Computed values

At the PBE level, tetragonal V2BiYO8 (I-4, No. 82) shows a lowest optical phonon at the zone centre (negative if imaginary) of 79.96 cm⁻¹. At the AM05 level, tetragonal VTaSe5 (I4mm, No. 107) shows a density of states within about 0.2 eV of the Fermi level of 0.597 states/eV per atom, a spin polarisation near the Fermi level of 29.89 % and a largest spin moment on one atom of 0.797 μB. According to PBE, W2SO9 (Cmmm) has a volume of 13.4 Å³/atom. At the PET-OMat-S (machine-learned potential) level, rhombohedral CrTi2Hf2C5 (R-3m, No. 166) ((0001) plane strained biaxially by +2%) shows a volume of 11.1 Å³/atom. According to PBE, cubic TiPbO3 (initial space group: Pm-3m) has an energy relative to the P4mm structure of 43.82 meV/atom. According to PBEsol, NiAs-type SnPt (P63/mmc, No. 194) has a resistivity times mean free path, ρλ (in the basal plane) of 8.558 10⁻¹⁶ Ω m² and a resistivity times mean free path, ρλ (along c) of 16.08 10⁻¹⁶ Ω m². At the PBEsol level, trigonal ZnCdSSe (P3m1, No. 156) shows a calculated band gap of 0.70 eV. Measurements on Cd0.5Zn0.5S0.5Se0.5 (wurtzite, P63mc) find a band gap of 2.43 eV (film, 300 K, optical transmission). According to PET-OMat-S+D3(BJ) (machine-learned potential), trigonal ZrS2 (P-3m1, No. 164) (-2.25% biaxial strain in (0001), no Poisson relaxation) has an energy relative to the unstrained cell of 10.88 meV/atom and a mean in-plane stress, positive in tension of -3.825 GPa.